LiMn2O4 (Fd-3m): calculated and measured properties

Lattice constant a: lab: 8.231 Å (spinel); 8.236 Å (diffraction); 8.246 Å (spinel, 298 K) | calculated: GGA-PBEsol 8.054 Å
Density: lab: 4.1 g/cm³ (spinel) | calculated: GGA-PBE 4.19 g/cm³; GGA-PBEsol 4.598 g/cm³; r²SCAN 4.58 g/cm³
Band gap: lab: 1.2 eV | calculated: GGA-PBE 0.00 eV; r²SCAN 0.00 eV; RPBE 0.00 eV; GGA-PBEsol 0.00 eV